We ran DFT-LDA on a (001)-oriented surface of cubic YB$_{12}$ in #225 (11.2 Å thick layer) and found that its electron work function is 5.49 eV. Experiment gives YB12 (Fm-3m) a work function of 4.6 eV.
When cubic WMn in #221 is calculated with SCAN (remark: doubtful), the magnetization M is 0.57 μB/atom.
When orthorhombic Ti$_2$ZrHfO$_8$ in #25 is calculated with HSE06+D3(BJ), the calculated widest band gap in the vicinity of the Fermi level is 3.589 eV and the calculated highest occupied to lowest unoccupied eigenvalue gap is 3.589 eV.
When a neutral Mo-on-Zr antisite defect (Mo$_{\mathrm{Zr}}$) in hexagonal MoZrS$_4$ in #187 (24-atom supercell, referenced to the pure elements) is calculated with DFT-LDA (remark: doubtful: it includes the strain energy of another functional's geometry), the defect formation energy is 1.72 eV.
We ran PET-OMat-S (machine-learned potential) on trigonal Al$_3$NiSc$_2$ in #164 and found that its compression modulus is 86 GPa.
When a (110)-oriented surface of GaSb (8.8 Å thick layer) is calculated with revPBE, the ionization energy is 4.33 eV. Experimentally, it has an ionisation energy of 4.91 eV ((110) face).
We ran HSE06@PBE on a Ga dopant on an Al site (Ga$_{\mathrm{Al}}$) (site 2 of 2) in monoclinic Al$_2$In$_3$PAs$_4$ in #8 (1 out of 6) and found that its calculated widest band gap in the vicinity of the Fermi level is 1.078 eV and its calculated highest occupied to lowest unoccupied eigenvalue gap is 1.078 eV.
We ran DFT-LDA on a two-dimensional crystal of 3R-NbS$_2$ (4 monolayers) and found that its electron work function is 6.34 eV.
We ran RPBE on the (0001) surface of Ru3Ga in P63/mmc (4.4 Å film) and found that its magnetization M is 0.00 μB/atom.
We ran PBEsol+D3 on the neutral P vacancy (V$_{\mathrm{P}}$) (site 1 of 4) in rhombohedral ordered AlP$_{0.8}$As$_{0.2}$ in #160 (30-atom supercell, referenced to the pure elements) (remark: doubtful: it includes the strain energy of another functional's geometry) and found that its defect formation energy is 4.23 eV.
When Pt4Ag4MgPb3 in Pmm2 is calculated with EAM (force field) (remark: doubtful: it relaxed to a cell whose proportions differ from the given one's by over 8%), the compression modulus is 91 GPa.
When a neutral native Sb interstitial (Sb$_{\mathrm{i}}$) in triclinic ordered Sb$_2$S$_{0.5}$Te$_{2.5}$ in #1 (30-atom supercell, referenced to the pure elements) is calculated with PET-OMAD-S+D3(BJ) (machine-learned potential), the defect formation energy is 1.60 eV.
When a (010)-oriented surface of orthorhombic ordered WSi$_{1.5}$Ge$_{0.5}$ in #38 (9.1 Å thick layer) is calculated with DFT (PBE), the calculated band gap is 0.00 eV.
We ran DFT (PBEsol) on Sn substituting for Sb in In2PSb in R3m (1 in 7) and found that its cell length a is 4.352 Å, its cell parameter along the c axis is 21.79 Å, its mean dopant-site bond length (CN = 4) is 2.737 Å and its volume change per atom is -0.225 %.
When the (0001) surface of Co2AlSi2 in P-3m1 (18.5 Å film) is calculated with DFT (PBE), the average nearest-neighbor distance ⟨d$_{NN}$⟩ is 2.307 Å, the geometric slab thickness excluding atomic radii is 16.96 Å and the shortest nearest-neighbor distance is 2.247 Å.
We ran DFT-LDA on the (001) surface of MoCr2Ge6 in C222 (6.7 Å film) (remark: doubtful) and found that its surface formation energy is 1.68 J m-2.
When a (110)-oriented surface of fluorite-type Al$_2$Pt in #225 (8.4 Å thick layer) is calculated with PW91 (remark: doubtful), the density of electronic states g(E) within roughly 0.2 eV on either side of the Fermi level is 0.448 states/eV per atom.
We ran DFT-LDA on tetragonal TlCsClBr in #99 and found that its calculated widest band gap in the vicinity of the Fermi level is 2.474 eV and its calculated highest occupied to lowest unoccupied eigenvalue gap is 2.474 eV.
We ran DFT (PBE) on a (001)-oriented surface of rock-salt LaP in #225 (18.1 Å thick layer) (remark: doubtful) and found that its density of electronic states g(E) within roughly 0.2 eV on either side of the Fermi level is 0.060 states/eV per atom.
We ran DFT (PBEsol) on a (100)-oriented surface of monoclinic AlSc$_5$N$_6$ in #12 (19.9 Å thick layer) and found that its average nearest-neighbor distance ⟨d$_{NN}$⟩ is 2.153 Å, its geometric slab thickness excluding atomic radii is 17.53 Å and its shortest nearest-neighbor distance is 2.088 Å.
When MgZn2O3 in Imm2 is calculated with DFT (PBEsol), the ΔE$_f$ is -1.89 eV atom⁻¹.
When a (110)-oriented surface of half-Heusler BiPtLu (6.9 Å thick layer) is calculated with DFT-LDA, the density of electronic states g(E) within roughly 0.2 eV on either side of the Fermi level is 0.341 states/eV per atom.
When a S dopant on an I site (S$_{\mathrm{I}}$) (site 1 of 2) in triclinic Sc$_8$P$_3$I$_3$ in #2 (1 out of 6) is calculated with r2SCAN meta-GGA, the density of electronic states g(E) within roughly 0.4 eV on either side of the Fermi level is 0.637 states/eV per atom.
We ran vdW-DF-cx on a (110)-oriented surface of tetragonal CoRuSi$_2$ in #123 (8.1 Å thick layer) and found that its density of electronic states g(E) within roughly 0.2 eV on either side of the Fermi level is 0.392 states/eV per atom.
When monoclinic ordered Ge$_{0.5}$Sn$_{2.5}$N$_4$ in #6 is calculated with PET-OMat-S (machine-learned potential), the ΔE$_f$ is 0.23 eV atom⁻¹.
When a two-dimensional crystal of monoclinic ordered WSe$_{1.5}$Te$_{0.5}$ in #12 (2 monolayers) is calculated with LAK, the CBM depth below vacuum is 3.86 eV.
When Ni2GeSi in Pmn21 is calculated with MACE-MPA-0 (machine-learned potential) (remark: without LO-TO splitting), the top zone-centre optical mode is 355 cm^-1.
We ran DFT (PBEsol) on Nb substituting for Hf (site 1 of 3) in Hf3MoN4 in Pmn21 (8.33% Nb) and found that its density of electronic states g(E) within roughly 0.4 eV on either side of the Fermi level is 0.366 states/eV per atom.
We ran r2SCAN meta-GGA on a two-dimensional crystal of BiSbSe$_3$ and found that its cell length a is 4.096 Å and its out-of-plane distance between the outermost atoms is 6.932 Å.
We ran DFT (PBE) on a (11$\bar{2}$0)-oriented surface of trigonal B$_3$N$_2$P in #156 (4.1 Å thick layer) and found that its calculated band gap is 0.00 eV.
We ran r2SCAN meta-GGA on a Se dopant on a Cl site (Se$_{\mathrm{Cl}}$) in orthorhombic TlCl in #63 (1 out of 12) and found that its total spin magnetic moment of the cell is 0.998 Bohr magnetons and its largest local spin magnetic moment μ$_{spin}$ is 0.359 Bohr magnetons.
We ran rev-vdW-DF2 on the (110) surface of Ti2CuAl in Pmmm (4.6 Å film) and found that its density of electronic states g(E) within roughly 0.2 eV on either side of the Fermi level is 1.350 states/eV per atom.